Simulation summary

formula, space group, case, functional, result, experiment
tetragonal Ra₈Hg₄Sn₃Bi, No. 123, -, linear response in r2SCAN, EPC constant λ calculated with r2SCAN 0.63, -
rock salt ScAs, -, no spin, DFT-r2SCAN, average volume per atom 20.5 Å3/atom, ScAs (Fm-3m): volume 20.39 Å³/atom (diffraction)